We ran rev-vdW-DF2 on Cu1 O4 Sn3 in I4mm and found that its magnetization M is 0.05 μB/atom.

We ran DFT-PBE on Fe1 Mn1 Ni9 Pt1 in Amm2 and found that its magnetization M is 0.96 μB/atom.

We ran DFT (LDA) on As2 Cr1 Mn1(010) in Pmc2$_{1}$ (6.1 Å film) and found that its magnetization M is 1.25 μB/atom.

When shandite Co$_{3}$Sn$_{2}$S$_{2}$ is calculated with DFT-PBE, the magnetization M is 0.14 μB/atom. Measurements on it find a net moment of 0.129 μB/atom (roughly, at 2 K, by SQUID magnetometry, on a single crystal).